First-principles data

| compound | symmetry | system | method | remark | result | experimental value |
|---|---|---|---|---|---|---|
| ZrGa2-type TiAl<sub>2</sub> | - | - | rMS-RPBEl | - | calculated electronic band gap 0.00 eV | - |
| Zr<sub>2</sub>GeAsTe<sub>2</sub> | P-4m2 | - | r²SCAN+rVV10+SOC | - | formation enthalpy -0.96 eV per atom | - |
| MgMn3SeTe3 | C2 | - | AM05 | - | net magnetization 0.00 μ_B/atom | - |
| BaAs<sub>2</sub> | P2<sub>1</sub>/m | - | r²SCAN | - | formation enthalpy -0.95 eV per atom | - |
| VPt3 | Pm-3m | +2% uniaxial strain along [111], other dimensions held | MN15-L | doubtful | net magnetization 0.36 μ_B/atom | unstrained VPt3 (Pm-3m): saturation moment per atom = 0.025 μB (4.2 K, high-field magnetization to 150 kOe) |
| TiSi<sub>2</sub>C<sub>3</sub> | I-4m2 | - | r²SCAN | - | formation enthalpy -0.24 eV per atom | - |
| Al<sub>2</sub>GeTe | I-42d | - | PBEsol | doubtful | electron effective mass 0.32 m_e | - |
| Ti<sub>3</sub>WCo<sub>2</sub> | P4/mmm | - | WC | - | electronic DOS in a window of about ±0.4 eV centered on the Fermi energy 0.953 states/eV per atom | - |
| Mg<sub>3</sub>Hg<sub>5</sub>S<sub>6</sub>Se<sub>2</sub> | P3m1 | - | PET-OMat-S (machine-learned potential) | - | cell volume per atom 26.4 Å3/atom | - |
| RbY<sub>2</sub>TlSe<sub>4</sub> | P-6m2 | - | r²SCAN | - | lowest Γ-point phonon frequency excluding acoustic modes (imaginary reported as negative) 36.51 cm-1; directionally averaged lattice thermal conductivity κ<sub>L</sub> at 300 K 1.586 W/(m·K); κ<sub>ph</sub>(300 K) perpendicular to the c axis 2.032 W/(m·K); lattice thermal conductivity κ<sub>L</sub> along c at 300 K 0.694 W/(m·K); isotropic average of the lattice thermal conductivity tensor at 300 K in the absence of isotopic disorder 1.598 W/(m·K) | - |
| K<sub>3</sub>TaS<sub>2</sub>Se<sub>2</sub> | Fmm2 | - | r²SCAN | - | calculated minimum direct band gap 2.618 eV | - |
| WAl | I4<sub>1</sub>/amd | - | PBEsol | - | electrical resistivity at 300 K 23.9 uOhm cm | - |
| Mg<sub>2</sub>ZnCdO<sub>4</sub> | I-4 | - | HSE06 | - | formation enthalpy -1.97 eV per atom | - |
| rhenium(VI) oxide | P4/mmm | - | HSE06 | - | calculated electronic band gap 0.00 eV | ReO3 (Pm-3m): band gap = 0 eV (a metal, no gap) |
| Sr<sub>6</sub>SnGeO<sub>2</sub> | Fm-3m | - | MS-PBEl | doubtful: the cell and its end members may not have kept one structure | enthalpy of mixing ΔH<sub>mix</sub> from the Pm-3m end members Sr<sub>3</sub>SnO and Sr<sub>3</sub>GeO 4.298 meV per atom | - |
| KPSSe2 | Immm | - | HSE06 | - | cell volume per atom 30.6 Å3/atom | - |